First-principles data

GGA-PBEsol predicts that perovskite SrTiO3 with 1 Ca substituting for Ti and 1 O vacancy per 4 formula units (minimum-energy configuration among those sampled, fully optimized, Cm symmetry, a ≤ b ≤ c in pseudocubic notation) (remark: not checked against measurements; the perovskite cell is partly reconstructed) has an a-axis length of 3.886 Å, a unit-cell edge length b of 3.900 Å, a lattice parameter c of 4.178 Å, a volume per formula unit of 63.29 Å³, a mean interoctahedral B–X–B bond angle of 160.0 ° and a maximum angular distortion of the unit cell from 90° of 1.8 °.
As measured, Cu3Sn (Pmmn) has a = 4.32, b = 5.49, c = 4.74 Å (diffraction, on the paper's own axes). r²SCAN predicts that Cu3Ti-type Cu3Sn (b > c > a) has a cell length a of 4.283 Å, a cell parameter along the b axis of 5.469 Å and a lattice parameter c of 4.788 Å.
GGA-PBEsol predicts that RP Sr4Ti3O10 ((001) film clamped to the lattice of SrVO3, space group Cmce, the ideal Ruddlesden-Popper cell's axes a ≤ b) (remark: not checked against measurements) has an a-axis length of 3.811 Å, a unit-cell edge length b of 3.811 Å, a lattice parameter c of 28.472 Å, a volume per formula unit of 206.71 Å³ and a mean interoctahedral B–X–B bond angle of 171.1 °.
r²SCAN gives polar orthorhombic (Pca21) ZrO2 with Mg on 3.12% of the cation sites and Mo on 3.12% of the cation sites (stress-free, Zr30MgMoO64 SQS supercell, one configuration) (remark: not checked against measurements) a cell length a of 5.286 Å, a cell parameter b of 5.063 Å and a lattice constant c of 5.092 Å.
In the lab, Au (Fm-3m) shows a = 4.08 Å (fcc). r²SCAN gives fcc Au a cell length a of 4.1245 Å.
GGA-PBEsol predicts that (Mg, Ti) co-doped layered hexagonal AlN with 8.33% Mg and 8.33% Ti on the cation sites, layers held flat (stress-free, Al40Mg4Ti4N48 SQS supercell, one configuration) (remark: not checked against measurements) has a cell length a of 3.336 Å and a lattice constant c of 4.169 Å.
DFT-LDA gives Hf0.5Zr0.5O2 (polar orthorhombic Pca2₁) doped with Sb on 12.5% of the cation sublattice and charge-balanced by vacancies on 3.12% of O sites (stress-free, Hf14Zr14Sb4O62 SQS supercell, one configuration) (remark: not checked against measurements) a cell length a of 5.257 Å, a cell parameter b of 5.030 Å and a lattice constant c of 5.046 Å.
r²SCAN predicts that Ta2Be17 [R-3m] has a unit-cell parameter a referred to hexagonal axes of 7.348 Å and a hexagonal lattice constant c of 10.684 Å.
DFT-LDA gives wurtzite GaN with Gd on 8.33% of the cation sites (stress-free, one quasi-random Ga44Gd4N48 cell) (remark: not checked against measurements) a cell length a of 3.209 Å and a lattice constant c of 5.181 Å.
r²SCAN+rVV10 gives layered hexagonal (held flat) GaN with Mg on 8.33% of the cation sites and Si on 8.33% of the cation sites (stress-free, one quasi-random Ga40Mg4Si4N48 cell) (remark: not checked against measurements) a cell length a of 3.307 Å and a lattice constant c of 4.598 Å.
GGA-PBEsol gives B-Y co-doped wurtzite AlN with 4.17% B and 4.17% Y on the cation sites (stress-free, Al44B2Y2N48 SQS supercell, one configuration) (remark: not checked against measurements) a cell length a of 3.119 Å and a lattice constant c of 4.982 Å.
GGA-PBEsol gives Ruddlesden-Popper Sr4Ti3O10 ((001) film at 0% biaxial strain, space group Cmce, the ideal Ruddlesden-Popper cell's axes a ≤ b) (remark: not checked against measurements) an a-axis length of 3.887 Å, a unit-cell edge length b of 3.887 Å, a lattice parameter c of 28.018 Å, a volume per formula unit of 211.61 Å³ and a mean interoctahedral B–X–B bond angle of 176.5 °.
Measurements on Ca2Cu6P5 (I4/mmm) find a = 4.017, c = 24.663 Å (tetragonal, single and double Cu-P layers, 300 K, powder XRD). r²SCAN predicts that Ca2Cu6P5 [I4/mmm] has a cell length a of 3.986 Å and a lattice parameter c of 24.484 Å.
GGA-PBEsol predicts that B1-phase Ga0.75Sc0.25N with Y occupying 8.33% of cation sites (stress-free, Ga32Sc12Y4N48 SQS supercell, one configuration) (remark: not checked against measurements) has a cell length a of 4.361 Å.
GGA-PBEsol predicts that polar orthorhombic (Pca21) HfO2 with Ce on 6.25% of the cation sites ((111) film, -1% biaxial strain, one Hf30Ce2O64 SQS) (remark: not checked against measurements) has a cell length a of 5.220 Å, a cell parameter b of 5.031 Å and a lattice constant c of 5.060 Å.
DFT-LDA predicts that SrTiO3 perovskite ((111) epilayer with -3% biaxial strain, sp. gr. C2/m, pseudocubic a ≤ b ≤ c) (remark: not checked against measurements) has an a-axis length of 3.793 Å, a unit-cell edge length b of 3.814 Å, a lattice parameter c of 3.814 Å, a volume per formula unit of 55.08 Å³, a mean interoctahedral B–X–B bond angle of 167.8 ° and a maximum angular distortion of the unit cell from 90° of 2.3 °.
DFT-LDA gives Ca-Si co-doped wurtzite AlN with 16.7% Ca and 16.7% Si on the cation sites ((0001) film, +3% biaxial strain, one Al32Ca8Si8N48 SQS) (remark: not checked against measurements) a cell length a of 3.257 Å and a lattice constant c of 4.918 Å.
r²SCAN+rVV10 gives wurtzite AlN with 50% Sc on the cation sublattice ((0001) film, +2% biaxial strain, one Al24Sc24N48 SQS) (remark: not checked against measurements) a cell length a of 3.452 Å and a lattice constant c of 4.591 Å.
DFT-LDA predicts that anatase TiO2 with 1 Zr for Ti in 8 formula units ((101) film at 0% biaxial strain, space group P-42m, the ideal anatase cell's axes) (remark: not checked against measurements) has an a-axis length of 3.768 Å, a unit-cell edge length b of 3.768 Å, a lattice parameter c of 9.634 Å and a volume per formula unit of 34.20 Å³.
GGA-PBEsol gives anatase-phase TiO2 with 2 Ba substituted for Ti and 2 O atoms removed in a cell of 8 formula units (lowest in energy of the arrangements tried, relaxed to σij = 0, P-1 space group, indexed on the ideal anatase cell with a ≤ b) (remark: not checked against measurements; the anatase cell is probably only metastable) an a-axis length of 3.765 Å, a unit-cell edge length b of 3.917 Å, a lattice parameter c of 10.991 Å, a volume per formula unit of 39.87 Å³ and a maximum angular distortion of the unit cell from 90° of 9.4 °.
DFT-LDA gives h-BN-like Al0.67Sc0.33N with 16.7% Gd substitution on the cation sublattice, layers constrained to be planar (stress-free, Al24Sc16Gd8N48 SQS supercell, one configuration) (remark: not checked against measurements) a cell length a of 3.517 Å and a lattice constant c of 4.453 Å.
GGA-PBEsol gives wurtzite AlN with 16.7% La on the cation sublattice (stress-free, Al40La8N48 SQS supercell, one configuration) (remark: not checked against measurements) a cell length a of 3.251 Å and a lattice constant c of 5.186 Å.
r²SCAN predicts that Hf0.5Zr0.5O2 (polar orthorhombic Pca2₁) doped with Sr on 3.12% of the cation sublattice and charge-balanced by vacancies on 1.56% of O sites ((001) film, -1% biaxial strain, one Zr16Hf15SrO63 SQS) (remark: not checked against measurements) has a cell length a of 5.225 Å, a cell parameter b of 5.007 Å and a lattice constant c of 5.135 Å.
r²SCAN gives polar orthorhombic (Pca21) ZrO2 with Al on 6.25% of the cation sites and Ta on 6.25% of the cation sites ((001) film, 0% biaxial strain, one Zr28Al2Ta2O64 SQS) (remark: not checked against measurements) a cell length a of 5.295 Å, a cell parameter b of 5.030 Å and a lattice constant c of 5.071 Å.
r²SCAN gives ferroelectric orthorhombic (Pca2_1) HfO2 with 3.12% uncompensated oxygen vacancies (per O site) ((111) film, ε_biaxial = +2%, Hf32O62 per cell) (remark: not checked against measurements) a cell length a of 5.293 Å, a cell parameter b of 5.072 Å and a lattice constant c of 5.074 Å.
r²SCAN gives h-BN-like AlN with 33.3% Gd substitution on the cation sublattice, layers constrained to be planar (εxx = εyy = +3% referred to the wurtzite phase's (0001) plane, one SQS realization, Al32Gd16N48) (remark: not checked against measurements) a cell length a of 3.457 Å and a lattice constant c of 4.853 Å.
HSE gives Mg-Hf co-doped wurtzite AlN with 12.5% Mg and 12.5% Hf on the cation sites (stress-free, Al36Mg6Hf6N48 SQS supercell, one configuration) (remark: not checked against measurements) a cell length a of 3.212 Å and a lattice constant c of 4.994 Å.
r²SCAN+rVV10 gives DyAlO3 perovskite (Pnma phase, no external stress, a ≤ b ≤ c in pseudocubic notation) an a-axis length of 3.681 Å, a unit-cell edge length b of 3.699 Å, a lattice parameter c of 3.699 Å and a volume per formula unit of 50.35 Å³.
DFT-LDA gives layered hexagonal (held flat) AlN with Cr on 25% of the cation sites (stress-free, one quasi-random Al36Cr12N48 cell) (remark: not checked against measurements; an electronic state is unsure) a cell length a of 3.305 Å and a lattice constant c of 4.051 Å.
GGA-PBEsol predicts that zinc blende GaN with Zn on 33.3% of the cation sites and Nb on 16.7% of the cation sites (stress-free, one quasi-random Ga24Zn16Nb8N48 cell) (remark: not checked against measurements) has a cell length a of 4.578 Å.
GGA-PBEsol predicts that HfO2 (polar orthorhombic Pca2₁) doped with Al on 12.5% of the cation sublattice and charge-balanced by vacancies on 3.12% of O sites ((111) film, 0% biaxial strain, one Hf28Al4O62 SQS) (remark: not checked against measurements; a more distorted form of the stress-free polar phase is lower) has a cell length a of 5.242 Å, a cell parameter b of 4.968 Å and a lattice constant c of 5.019 Å.
DFT-LDA predicts that Sn-substituted anatase TiO2 (1 Sn on Ti sites per 8 formula units) ((001) thin film, -2% in-plane biaxial strain, P-42m, ideal anatase cell setting with a ≤ b) (remark: not checked against measurements; its symmetry isn't settled) has an a-axis length of 3.683 Å, a unit-cell edge length b of 3.683 Å, a lattice parameter c of 9.975 Å and a volume per formula unit of 33.83 Å³.